Computed values

compound, symmetry, case, functional, remark, result, expt.
NbSbS, Immm, -, BEEF-vdW, -, E_f -0.36 eV per atom, -
rock-salt TiC, Fm-3m, +0.5% uniaxial strain along [110], TPSS, -, volume 10.2 Å³/atom, unstrained TiC (Fm-3m): volume 10.13 Å³/atom (diffraction)
PtPd2Zn, Pmmm, keeping the PtPd2Al lattice, HISS, -, calculated energy gap 0.00 eV, -
GeSc2Se4, R3m, -, HSE06, -, calculated energy gap 0.48 eV, -
Co, Pm-3n, -, PET-OMat-S (machine-learned potential), -, lowest zone-center optical phonon frequency (negative if imaginary) 114.4 cm-1, -
BaAuO2, P6_3/mmc, -, HSE06, without LO-TO splitting, highest phonon wavenumber at q = 0 (without LO–TO splitting) 705 cm-1, -
RuSi2, I4/mcm, -, LDA, -, E_f -0.38 eV per atom, RuSi2 (phase not stated): formation enthalpy -16 kcal/mol (298 K)
Be3Mg3S5Te, P3m1, -, PBEsol, without LO-TO splitting, highest phonon wavenumber at q = 0 (without LO–TO splitting) 624 cm-1, -